(001)-oriented FeB-type SiTi surface, 10.0 Å slab; DFT-PBE; mean distance to the closest neighbouring atom: 2.471 Å; film thickness measured between the outermost atomic centers: 9.213 Å; min. internuclear distance: 2.385 Å
monoclinic Al₄AsGa₂P₂Sb₃ [Pm]; PET-OMat-S (machine-learned potential); formation enthalpy: -0.26 eV atom⁻¹
(112̄0)-oriented trigonal PdSeTe surface [P3m1], 9.7 Å slab; DFT-PBEsol; γ_surf: 0.77 J/m²
(0001)-oriented ilmenite LiNbO₃ surface, 9.5 Å slab; PBE+D2 (remark: doubtful: it includes the strain energy of another functional's geometry); γ_surf: 0.57 J/m²
nevskite (BiSe); hybrid DFT (HSE06); theoretical highest occupied to lowest unoccupied eigenvalue gap: 0.187 eV
rhombohedral AsP₃ [R3̄m]; r2SCAN+D3(BJ) (remark: doubtful: differences from other cells or methods may come from unequal k-meshes, smearings or other settings); bulk modulus B: 52 GPa
(010)-oriented orthorhombic FeNi surface [Cmmm], 10.8 Å slab; DFT-PBE; net spin moment: 1.71 Bohr magnetons per atom
(112̄0)-oriented hexagonal FMgNZn surface [P6̄m2], 5.3 Å slab; DFT-PBEsol; E_vac − E_CBM: 3.23 eV
(110)-oriented tetragonal Al₅Ni₄Pt surface [P4/mmm], 4.1 Å slab; DFT (r2SCAN) (remark: doubtful: it includes the strain energy of another functional's geometry); γ_surf: 1.71 J/m²
(101̄0)-oriented δ-Al₃Ni₂ surface, 10.5 Å slab; DFT (LDA) (remark: doubtful: it includes the strain energy of another functional's geometry); γ_surf: 2.58 J/m²
Heusler TiRu2Al [Fm-3m], Ga substituting for Al, 1 in 8; DFT (r2SCAN); substitution energy: 0.59 eV
orthorhombic GeSi [Imm2]; DFT-PBE; theoretical max. energy gap near E_F: 0.409 eV; theoretical highest occupied to lowest unoccupied eigenvalue gap: 0.409 eV [experiment: Si0.5Ge0.5 (alloy, amorphous): optical gap = 1.45 eV (film, hydrogenated a-Si,Ge:H, about 50 at.% Ge, glow discharge, Tauc plot)]
orthorhombic GeLi₂O₃ [Cmc2₁], Si incorporated on the Ge sublattice, 1 out of 6; HSE06@PBE; theoretical max. energy gap near E_F: 5.782 eV; theoretical highest occupied to lowest unoccupied eigenvalue gap: 5.782 eV [experiment: undoped GeLi2O3 (Cmc21): optical gap = 6.0 eV]
N₄Si₃, film with its surfaces parallel to the (0001) planes, approx. thickness 7 Å, Sb instead of the outermost N; DFT-PBEsol; mean distance to the closest neighbouring atom: 1.794 Å; height difference Δz between the highest and lowest atoms: 8.579 Å; shortest interatomic distance between a substituted site and the remainder of the film: 2.903 Å
Ti2WMoSi4 [Pmm2], Sb substituting for Si (next to 2 Mo, 6 Si, 3 Ti and 1 W), 6.25% Sb; DFT-PBE; near-Fermi-level density of states (DOS, window half-width ≈ 0.4 eV): 0.497 states/eV per atom
A15 GaMo₃ [Pm3̄n], Al incorporated on the Ga sublattice, 1 out of 8; DFT (r2SCAN); lattice parameter along the a axis: 4.946 Å; mean dopant–neighbour distance over the 12 closest atoms: 2.763 Å; volumetric strain based on volume per atom: 0.036 %
(100)-oriented tetragonal Bi₂Pd surface [I4/mmm], 5.0 Å slab; DFT-PBE; mean distance to the closest neighbouring atom: 2.895 Å; film thickness measured between the outermost atomic centers: 2.992 Å; min. internuclear distance: 2.835 Å
(112̄0)-oriented trigonal HgSSeZn surface [P3m1], 4.0 Å slab; PW91 (remark: doubtful: it includes the strain energy of another functional's geometry); γ_surf: 0.08 J/m²
orthorhombic GeO₄Si [Cmmm]; HSE06@PBE; theoretical lowest direct band-gap energy E_dir: 4.627 eV
In2NCl [Pmn21], sheet, 1 layer; DFT (LDA); ionization potential: 5.87 eV
3R-CNb₂S₂; DFT (r2SCAN); near-Fermi-level density of states (DOS, window half-width ≈ 0.2 eV): 0.307 states/eV per atom
2H-CuO₂Sc [P6₃/mmc], neutral Cu vacancy, 32-atom supercell; DFT-PBE (remark: doubtful); net spin magnetisation per cell: 0.475 μB; max. atomic spin moment m_s: 0.137 μB
Nb4V2C3N3 [C2/m]; PET-OMat-S (machine-learned potential); isotropic shear modulus μ (Hill approximation): 139.4 GPa; Hill Young's modulus E_H: 356.6 GPa
(001)-oriented Ge surface, film thickness: 5.7 Å, termination: H; DFT (LDA); ionization potential: 5.13 eV
KLaTi2O6 [I-42m], (100) surface, 8.2 Å film; MACE-MPA-0+D3(BJ) (machine-learned potential); γ_surf: 1.23 J/m²
tetragonal AlAs₂Ga₂N [I4̄m2]; DFT-PBE; lattice parameter along the a axis: 3.787 Å; cell parameter along the c axis: 15.96 Å; mass per unit volume: 4.792 g cm⁻³; mean distance to the closest neighbouring atom: 2.273 Å; min. internuclear distance: 2.128 Å
Pt3Au [Pm-3m]; DFT-PBE (remark: doubtful); average band velocity magnitude at E_F: 3.480 10⁵ m/s
In6Ga2Se6TeS, sheet; hybrid DFT (HSE06) (remark: doubtful); E_vac − E_CBM: 3.97 eV
Cs2Au2Br3Cl3 [Fmm2]; vdW-DF2 (remark: doubtful: it includes the strain energy of another functional's geometry); formation enthalpy: -1.24 eV atom⁻¹
(101̄0)-oriented trigonal AlN₃Sc₂ surface [P3̄m1], 10.8 Å slab; PW91; ionization potential: 3.98 eV
bct Sn [I4/mmm], (110) surface, 5.0 Å film; DFT-PBEsol; WF: 4.29 eV [experiment: Sn (β, I41/amd): work function = 4.5 eV (outgassed surface, photoelectric threshold)]
hexagonal GaInTe₂ [P6̄m2]; DFT (LDA); formation enthalpy: -0.28 eV atom⁻¹